DFT results

MACE-MPA-0 (machine-learned potential) run on Ti₂TaMn₃ (space group P4/mmm) finished: lowest optical phonon at the zone centre (negative if imaginary) = 91.76 cm⁻¹
MACE-MPA-0 (machine-learned potential) run on MnAu₄Cd₃ (space group I4/mmm) finished: lowest optical phonon at the zone centre (negative if imaginary) = 28.82 cm⁻¹
rev-vdW-DF2 run on PdSBr (space group C2/m) finished: lowest optical phonon at the zone centre (negative if imaginary) = 46.89 cm⁻¹
PET-OMat-S (machine-learned potential) run on MnFe₃C₄ (space group Pmm2) finished: lowest optical phonon at the zone centre (negative if imaginary) = -311.8 cm⁻¹
DFT-PBEsol run on MgCoPd₂B (space group P4/mmm) finished: lowest optical phonon at the zone centre (negative if imaginary) = 34.39 cm⁻¹
HSE06+D3 run on tetragonal CHN, at 2 GPa finished: lowest optical phonon at the zone centre (negative if imaginary) = 250.3 cm⁻¹
DFT-r2SCAN run on BaGe₄O₉ (space group P321), -0.8% biaxial strain in the (11-20) plane finished: lowest optical phonon at the zone centre (negative if imaginary) = 52.15 cm⁻¹, mean electronic relative permittivity = 3.246, long-wavelength refractive index (mean over directions) = 1.802; vs experiment: unstrained BaGe4O9 (P321): refractive index = 1.783 (at 589 nm, along c, polarizing microscope)
PET-OMat-S (machine-learned potential) run on NaVBr₆ (space group F4̄3m) finished: lowest optical phonon at the zone centre (negative if imaginary) = -67.88 cm⁻¹
DFT-PBEsol run on SrCd2YTe4 (space group P2/m) finished: lowest optical phonon at the zone centre (negative if imaginary) = 19.68 cm⁻¹
PET-OMat-S (machine-learned potential) run on K₂TaBiSe₆ (space group R3) finished: lowest optical phonon at the zone centre (negative if imaginary) = -42.18 cm⁻¹
SevenNet-0 (machine-learned potential) run on FeAlGe (space group I4mm) finished: lowest optical phonon at the zone centre (negative if imaginary) = 137.8 cm⁻¹
PET-MAD-S 1.6 (machine-learned potential) run on Pd₅Al₃ (space group Cmmm) finished: lowest optical phonon at the zone centre (negative if imaginary) = 26.85 cm⁻¹